[DFT-r2SCAN] Sc2Ni2BiSb (R3m, #160), Pt_Ni center (next to 1 Bi, 3 Sb and 4 Sc), sublattice concentration 1/8: computed gap between filled and empty levels = 0.132 eV
[MACE-MPA-0 (machine-learned potential)] MnAu2Zn (Fm-3m, #225): volume = 16.4 Å³/atom
[DFT-PBEsol] (110) Ca2Ni3O8 surface (C2/m, #12), t_film = 10.0 Å: computed band gap = 0.16 eV
[HISS] (100) Sc4SbTe3 surface (I4/mmm, #139), t_film = 8.7 Å: computed band gap = 0.00 eV
[DFT (LDA)] Y3CuAl3 (P-1), Si substituting for Al (next to 2 Al), 1 in 12: density of states within about 0.4 eV of the Fermi level = 0.832 states/eV per atom
[DFT-PBEsol] Co4NiPt4Cu (Cm): density = 14.96 g/cm³, mean distance to the nearest neighbour = 2.487 Å, lattice constant a = 15.85 Å, lattice constant b = 2.655 Å, lattice constant c = 6.199 Å, β of the conventional cell = 104.4 °
[sX-LDA] hexagonal GaTe (P6_3/mmc, #194): computed widest gap near the Fermi level = 0.614 eV, computed gap between filled and empty levels = 0.614 eV; vs experiment: GaTe (P63/mmc): smallest direct gap = 1.45 eV (film, optical transmission)
[r2SCAN+rVV10] Ca3Pd4Al4 (I-42m, #121), Zn_Pd center, sublattice concentration 1/12: substitution energy = 1.16 eV
[DFT-r2SCAN] Na7PbLi8S8 (Cm), middle pair: interaction energy of the pair (negative for attraction) = -0.770 eV
[r2SCAN+D3(BJ)-ATM] La4Y2O9 (Cm), neutral La vacancy (site 1 of 4), 30-atom cell, from the pure elements: defect formation energy = 13.52 eV
[rev-vdW-DF2] CoPtGeSi (Pmc21), Ni substituting for Co, 1 in 8: density of states within about 0.4 eV of the Fermi level = 0.284 states/eV per atom
[DFT-HSE06] LaIrAl (Pnma), (010) surface, 6.4 Å film (remark: doubtful: it includes the strain energy of another functional's geometry): surface energy = 1.23 J/m2
[DFT-PBEsol] TiTa5Pt2 (P-4m2), neutral Ti vacancy, 32-atom cell: density of states within about 0.4 eV of the Fermi level = 0.774 states/eV per atom
[AM05] RbNaCdO2 (C2/c): computed band gap = 1.28 eV
[DFT-r2SCAN] In6P2As3Sb (Pmm2, #25): volume = 28.6 Å³/atom
[r2SCAN+rVV10] olivine CoPO4, Ir_Co center, sublattice concentration 1/8 (remark: not the ground state): substitution energy = 1.60 eV
[LAK] PdPtAg7 (P-6) (remark: doubtful: it includes the strain energy of another functional's geometry): energy of mixing from Pd2Ag7 and Pt2Ag7 in the P-62m structure = -0.549 meV/atom
[DFT-PBEsol] (010) TaCo2B4 surface (Immm, #71), t_film = 7.8 Å: density of states within about 0.2 eV of the Fermi level = 0.491 states/eV per atom
[HSEsol] cubic ZrN, Ce_Zr center, sublattice concentration 1/16: density of states within about 0.4 eV of the Fermi level = 0.288 states/eV per atom
[DFT-PBEsol] (10-10) MgIn6Sn2 surface (P-3m1, #164), t_film = 9.0 Å: mean distance to the nearest neighbour = 3.099 Å, distance between the film's outermost nuclei = 6.788 Å, shortest distance between two atoms = 3.030 Å
[DFT-HSE06] Sr4MoVO8 (Cmmm), neutral Sr vacancy (site 2 of 2), 28-atom cell, from the pure elements (remark: doubtful: it includes the strain energy of another functional's geometry): defect formation energy = 3.98 eV
[PET-OMat-S+D3(BJ) (machine-learned potential)] W2MoS4Te2 (Cm, #8): lowest optical phonon at the zone centre (negative if imaginary) = 79.63 cm⁻¹
[DFT-PBEsol] Cu4GaGe (Imma, #74): density of states within about 0.4 eV of the Fermi level = 0.227 states/eV per atom, shear modulus (Hill average) = 54.86 GPa, Young's modulus (Hill average) = 145.1 GPa, Poisson's ratio (Hill average) = 0.322
[vdW-DF2] Fe3Co4Pt (I4/mmm, #139): density of states within about 0.4 eV of the Fermi level = 0.918 states/eV per atom, spin polarisation near the Fermi level = -49.26 %, largest spin moment on one atom = 2.740 μB
[DFT-PBEsol] HgGeSe (P21/m), (100) surface, 11.8 Å film: mean distance to the nearest neighbour = 2.692 Å, distance between the film's outermost nuclei = 10.81 Å, shortest distance between two atoms = 2.553 Å
[DFT-r2SCAN] Sc4CuC2Sb (P-6m2, #187), Pb_Sb center, sublattice concentration 1/4 (remark: doubtful: the cells may differ in a second way, such as a distortion that only some of them made, so their differences needn't come from the stated change): substitution energy = 0.36 eV
[BEEF-vdW] PdAuAg (C2, #5) (remark: doubtful: it includes the strain energy of another functional's geometry): energy of formation = -0.08 eV/atom
[DFT-r2SCAN] CuAu-type CuInS2, Pt_In center, sublattice concentration 1/8: lattice constant a = 3.882 Å, lattice constant c = 5.531 Å, mean distance from the doped site to its 4 nearest neighbours = 2.369 Å, change in volume per atom = -1.750 %
[r2SCAN+rVV10] CsBH4 (F-43m, #216): volume = 15.9 Å³/atom
[DFT-r2SCAN] (100) Ce2Pd2Pb surface (P4/mbm, #127), t_film = 3.9 Å (remark: doubtful): density of states within about 0.2 eV of the Fermi level = 3.955 states/eV per atom
[MS1] RhBiSe (P213), (001) surface, 12.6 Å film: computed band gap = 0.22 eV
[DFT-r2SCAN] Li4SrBi2 (R-3m), (11-20) surface, 9.5 Å film: surface energy = 0.62 J/m2